Calculated properties

At the r2SCAN+rVV10 level, AuAlTe2 [I-42d] (no spin) shows a volume per atom of 29.6 Å³/atom.
According to GGA-PBEsol, cubic La₃PbN [No. 221] has a volume per atom of 26.0 Å³/atom.
According to r²SCAN, Ru3Al2Ge3 [P-1] has a volume per atom of 14.9 Å³/atom.
According to r²SCAN, Ba2AgCuO4 [I4/mmm] has a volume per atom of 16.0 Å³/atom.
At the HSE06 level, tetragonal Al₂CTe [No. 122] shows a volume per atom of 18.5 Å³/atom.
According to r²SCAN, Zn3(BO3)2 [Pnnm] has a volume per atom of 9.5 Å³/atom. As measured, Zn3(BO3)2 (Cc) has a volume of 11.16 Å³/atom (diffraction).
At the vdW-DF-cx level, matlockite-type BaHCl shows a volume per atom of 22.4 Å³/atom. Measurements on it find a volume of 23.29 Å³/atom (diffraction).
At the r²SCAN level, monoclinic W(PO₄)N [No. 9] shows a volume per atom of 12.7 Å³/atom.
According to r2SCAN+rVV10, rhombohedral NaNbN₂ [No. 166] has a volume per atom of 11.8 Å³/atom.
According to r²SCAN, ScNi3CuH4 [Cm] has a volume per atom of 8.1 Å³/atom.
According to r2SCAN+rVV10, AgBiSeCl2 [Cmcm] has a volume per atom of 25.0 Å³/atom.
According to GGA-PBEsol, cubic HfRe [No. 221] has a volume per atom of 17.0 Å³/atom.
According to GGA-PBE, YPd2Cu3 [P6/mmm] has a volume per atom of 16.2 Å³/atom.
At the r2SCAN+rVV10 level, orthorhombic BaAuSnSb [No. 63] shows a volume per atom of 29.2 Å³/atom.
At the r²SCAN level, rhombohedral TlPb₆S₇ [No. 148] shows a volume per atom of 26.4 Å³/atom.
According to r²SCAN, tetragonal Sc₂TcZn [No. 123] has a volume per atom of 17.8 Å³/atom.